DFT results

Within DFT-PBE, NbTa3P4 (space group Pm) (+1.2% axial strain in the [100] direction) is found to have an a-axis lattice constant of 6.117 angstrom, a b-axis lattice constant of 3.363 angstrom, a length of lattice vector c of 6.365 angstrom, a mass per unit volume of 9.633 g/cm3, an average nearest-neighbor distance ⟨dNN⟩ of 2.501 angstrom and a minimum first-shell distance around Nb of 2.500 angstrom.
CrNbF6 (space group I4/mmm) (+4.5% biaxial strain parallel to (001)) was studied in DFT-r2SCAN, where its relative change in the (001) interplanar spacing equals -1.854 %.
Ge2BiSb3Te8 (space group Pm) (-2% biaxial strain parallel to (001)) was studied in rev-vdW-DF2, where its calculated electronic band gap equals 0.15 eV.
GeSiS4 (space group I-4) (+1.5% axial strain in the [001] direction) was studied in PET-OMat-S (machine-learned potential), where its frequency of the lowest Γ-point optical mode (negative values denote imaginary frequencies) equals 96.03 cm-1.
InAl3As4 (space group Amm2) was studied in DFT-r2SCAN, where its cell volume per atom equals 24.2 Å³/atom.
wurtzite carborundum (+1.6% biaxial strain in (10-10), no Poisson relaxation) was studied in DFT-PBE, where its CBM effective mass equals 0.37 mₑ. Measurements on unstrained SiC (phase not stated) find an electron mass of 0.6 m_e (mean value).
Within DFT-PBE, BiGaAl2Sb4 (space group P-4m2) (at the lattice parameters of InGaAl2Sb4) is found to have an average nearest-neighbor distance ⟨dNN⟩ of 2.696 angstrom and a mean distance between the bismuth site and the 4 closest atoms of 3.005 angstrom.
Within DFT-PBE, wurtzite AlAs (space group P63mc) is found to have a calculated electronic band gap of 1.76 eV. Experiment gives AlAs (zincblende, F-43m) a band gap of 2.15 eV (300 K, indirect).
Within DFT-PBE, AuCuSn2 (space group Pnnm) (remark: doubtful: it includes the strain energy of another functional's geometry) is found to have a ΔHf of -0.10 eV/atom.
NaGe (space group I41/acd) was studied in PBE0@PBE, where its calculated smallest direct gap equals 1.778 eV.
Within MACE-MPA-0 (machine-learned potential), rhombohedral Ba2BiSbO6 is found to have a cell volume per atom of 16.3 Å³/atom. Experiment gives Ba2BiSbO6 (R-3) a volume of 15.66 Å³/atom (diffraction).
Within B3LYP, PSe (space group P-3m1) (remark: doubtful: the step to a band edge, which was taken from another method's bands, may not hold here) is found to have a calculated electronic band gap of 0.49 eV.
ScInN2 (space group P4/mmm) was studied in DFT-PBEsol, where its ΔHf equals -0.91 eV/atom.
Within optB88-vdW, Si3P4 (space group P63/m) (at 3 GPa) is found to have a cell volume per atom of 21.6 Å³/atom.
Within PET-OMAD-S (machine-learned potential), TaVMoC2 (space group R3m) is found to have a Voigt–Reuss–Hill shear modulus of 109.4 GPa, an isotropic Young's modulus in the Voigt–Reuss–Hill (VRH) scheme of 287.5 GPa, a C11 of 438.5 GPa, a C12 of 137.8 GPa, a C13 of 188.2 GPa and a C33 of 418.3 GPa.
Mg3Cd3Zn2S8 (space group C2/m) was studied in DFT-r2SCAN, where its a-axis lattice constant equals 24.47 angstrom, its b-axis lattice constant equals 3.717 angstrom, its length of lattice vector c equals 6.459 angstrom, its mass per unit volume equals 4.525 g/cm3, its average nearest-neighbor distance ⟨dNN⟩ equals 2.598 angstrom and its interaxial angle β in the conventional cell equals 95.06 deg.
SnMgSeTe (space group P3m1) was studied in PBE0@PBE, where its calculated smallest direct gap equals 1.474 eV.
Within PBE0, Al4PSbAs2 (space group I-4) (+0.8% biaxial strain in the (001) plane) is found to have a calculated electronic band gap of 2.41 eV.
Within SevenNet-l3i5 (machine-learned potential), SnSiO4 (space group C2/m) is found to have a B0 of 184 GPa.
Within DFT-PBE, Ba2TiSnO6 (space group Pmm2) (at 3 GPa) is found to have a CBM effective mass of 0.36 mₑ.
Within DFT-PBEsol, Ti3NbO8 (space group P-4m2) is found to have a magnetic moment per atom of 0.07 μB per atom.
Nb2VRe3Ge3 (space group Ima2) was studied in DFT-PBE, where its magnetic moment per atom equals 0.00 μB per atom.
Within EAM (force field), L1₁-ordered PtCu (+2% biaxial strain in (0001), no Poisson relaxation) is found to have an energy relative to the unstrained structure of 14.04 meV atom⁻¹ and a mean in-plane stress (negative in compression) of 8.470 GPa.
Sn2GeSiO8 (space group P2/m) (-1% biaxial strain parallel to (001)) was studied in DFT-PBEsol (remark: without LO-TO splitting), where its highest-frequency Γ mode without LO–TO splitting equals 842 cm-1.